{"formula": "VIrCoNi", "sg": "Pmmm", "xc": "mBEEF", "remark": "doubtful", "near-Fermi-level density of states (DOS, window half-width ≈ 0.2 eV) [states/eV per atom]": 0.477, "average v_F [10⁵ m/s]": 4.066, "spin polarisation in the vicinity of the Fermi level [%]": -51.61, "maximum atom-resolved spin moment [μ_B]": 1.471}
{"formula": "PtSiCSn", "sg": "Pmm2", "xc": "LDA", "near-Fermi-level density of states (DOS, window half-width ≈ 0.2 eV) [states/eV per atom]": 0.317}
{"formula": "PtS", "sg": "Fm-3m", "xc": "M06-SX", "near-Fermi-level density of states (DOS, window half-width ≈ 0.2 eV) [states/eV per atom]": 0.346, "average v_F [10⁵ m/s]": 14.65}
{"formula": "Pt3Ir2", "sg": "R-3m", "xc": "TM", "near-Fermi-level density of states (DOS, window half-width ≈ 0.2 eV) [states/eV per atom]": 1.259}
{"formula": "Al2Ga2N3As", "sg": "P3m1", "case": "-3.6% uniaxial strain along [0001], other dimensions held", "xc": "PBEsol", "near-Fermi-level density of states (DOS, window half-width ≈ 0.2 eV) [states/eV per atom]": 0.134, "energy difference ΔE with respect to the unstrained lattice [meV per atom]": 15.31, "σ (uniaxial, tension positive) [GPa]": -9.981}
{"formula": "CoV3", "sg": "Pm-3n", "case": "+3% uniaxial strain along [110]", "xc": "PBEsol", "remark": "doubtful: the average over energy may be far from the value at the Fermi level itself, and can even change the other way", "near-Fermi-level density of states (DOS, window half-width ≈ 0.2 eV) [states/eV per atom]": 0.798}
{"formula": "Ga4CoMn3", "sg": "P4/mmm", "xc": "r2SCAN", "remark": "doubtful", "near-Fermi-level density of states (DOS, window half-width ≈ 0.2 eV) [states/eV per atom]": 0.507, "spin polarisation in the vicinity of the Fermi level [%]": -25.23, "maximum atom-resolved spin moment [μ_B]": 3.429}
{"formula": "V3Mn2Al", "sg": "P4/mmm", "xc": "SOGGA", "near-Fermi-level density of states (DOS, window half-width ≈ 0.2 eV) [states/eV per atom]": 0.871}
{"formula": "Y3Sc3C2", "sg": "C2", "xc": "PBEsol", "remark": "doubtful: the average over energy may be far from the value at the Fermi level itself, and can even change the other way", "near-Fermi-level density of states (DOS, window half-width ≈ 0.2 eV) [states/eV per atom]": 1.169}
{"formula": "HfCu2P2", "sg": "P-3m1", "case": "-1.5% biaxial strain in the (0001) plane", "xc": "TM", "near-Fermi-level density of states (DOS, window half-width ≈ 0.2 eV) [states/eV per atom]": 0.134, "energy difference ΔE with respect to the unstrained lattice [meV per atom]": 6.600, "average in-plane normal stress (+ tensile, − compressive) [GPa]": -4.499}
{"formula": "MoWTaS6", "sg": "Cm", "case": "-2% biaxial strain in the (001) plane", "xc": "r2SCAN+D3(BJ)", "near-Fermi-level density of states (DOS, window half-width ≈ 0.2 eV) [states/eV per atom]": 0.294, "energy difference ΔE with respect to the unstrained lattice [meV per atom]": 7.623, "average in-plane normal stress (+ tensile, − compressive) [GPa]": -3.344}
{"formula": "ordered Ta0.5Nb0.5Pd2", "sg": "Cmmm", "case": "+2% biaxial strain in the (001) plane, other dimensions held", "xc": "PBEsol", "near-Fermi-level density of states (DOS, window half-width ≈ 0.2 eV) [states/eV per atom]": 0.643, "energy difference ΔE with respect to the unstrained lattice [meV per atom]": 19.72, "average in-plane normal stress (+ tensile, − compressive) [GPa]": 9.546}
{"formula": "MgFe2MnN", "sg": "P4/mmm", "case": "+1% biaxial strain in the (001) plane", "xc": "SOGGA", "near-Fermi-level density of states (DOS, window half-width ≈ 0.2 eV) [states/eV per atom]": 0.794, "spin polarisation in the vicinity of the Fermi level [%]": -34.57, "maximum atom-resolved spin moment [μ_B]": 1.514, "magnetocrystalline anisotropy energy (positive for an easy axis) [meV per atom]": -0.019, "magnetocrystalline anisotropy energy per unit volume (positive values favor an easy axis) [MJ/m³]": -0.278, "element-resolved orbital moment for the most magnetic element [μ_B]": 0.031}
{"formula": "AlFe4Si3", "sg": "P4/mmm", "xc": "r2SCAN", "near-Fermi-level density of states (DOS, window half-width ≈ 0.2 eV) [states/eV per atom]": 0.334}
{"formula": "La2Pt2Pd4B", "sg": "I4/mmm", "case": "+2% biaxial strain in the (001) plane, other dimensions held", "xc": "r2SCAN", "near-Fermi-level density of states (DOS, window half-width ≈ 0.2 eV) [states/eV per atom]": 0.443, "energy difference ΔE with respect to the unstrained lattice [meV per atom]": 12.21, "average in-plane normal stress (+ tensile, − compressive) [GPa]": 5.277}
{"formula": "MoTiTa2Si4", "sg": "Pmm2", "case": "-0.5% uniaxial strain along [010]", "xc": "HISS", "near-Fermi-level density of states (DOS, window half-width ≈ 0.2 eV) [states/eV per atom]": 0.309, "energy difference ΔE with respect to the unstrained lattice [meV per atom]": 0.341, "σ (uniaxial, tension positive) [GPa]": -1.094}
{"formula": "CoPd", "sg": "R-3m", "case": "at 10 GPa", "xc": "LAK", "near-Fermi-level density of states (DOS, window half-width ≈ 0.2 eV) [states/eV per atom]": 0.949, "average v_F [10⁵ m/s]": 4.035, "spin polarisation in the vicinity of the Fermi level [%]": -76.56, "maximum atom-resolved spin moment [μ_B]": 2.120, "observed": "Co0.5Pd0.5 (alloy, Fm-3m) at ambient pressure: ordered moment 1.97 μB (for Co, magnetic diffuse neutron scattering)"}
{"formula": "IrSr2Ge", "sg": "R3m", "xc": "r2SCAN", "near-Fermi-level density of states (DOS, window half-width ≈ 0.2 eV) [states/eV per atom]": 0.808, "G_Hill [GPa]": 9.98, "VRH-averaged elastic modulus E [GPa]": 26.83, "c11 [GPa]": 78.44, "c12 [GPa]": 39.52, "c13 [GPa]": 6.58}
{"formula": "BiSn3Ni4", "sg": "Cm", "xc": "WC", "near-Fermi-level density of states (DOS, window half-width ≈ 0.2 eV) [states/eV per atom]": 0.495}
{"formula": "PSO", "sg": "I4/mmm", "xc": "HLE17", "near-Fermi-level density of states (DOS, window half-width ≈ 0.2 eV) [states/eV per atom]": 0.099}
{"formula": "PtPd2Co2", "sg": "I4mm", "case": "on the lattice of Co2Pd2Ni", "xc": "optPBE-vdW", "near-Fermi-level density of states (DOS, window half-width ≈ 0.2 eV) [states/eV per atom]": 1.080, "spin polarisation in the vicinity of the Fermi level [%]": -30.20, "maximum atom-resolved spin moment [μ_B]": 1.738}
{"formula": "MgRhCo2C", "sg": "P4/mmm", "case": "+1.5% biaxial strain in the (001) plane", "xc": "LDA", "remark": "doubtful: the smearing may have much effect on the result", "near-Fermi-level density of states (DOS, window half-width ≈ 0.2 eV) [states/eV per atom]": 0.909, "spin polarisation in the vicinity of the Fermi level [%]": -25.28, "maximum atom-resolved spin moment [μ_B]": 0.327, "magnetocrystalline anisotropy energy (positive for an easy axis) [meV per atom]": -0.010, "magnetocrystalline anisotropy energy per unit volume (positive values favor an easy axis) [MJ/m³]": -0.138, "element-resolved orbital moment for the most magnetic element [μ_B]": 0.004}
{"formula": "Ta8Si", "sg": "I4/mmm", "xc": "r2SCAN+SOC", "near-Fermi-level density of states (DOS, window half-width ≈ 0.2 eV) [states/eV per atom]": 0.827}
{"formula": "antiperovskite InSc3N", "xc": "TPSS", "near-Fermi-level density of states (DOS, window half-width ≈ 0.2 eV) [states/eV per atom]": 0.487}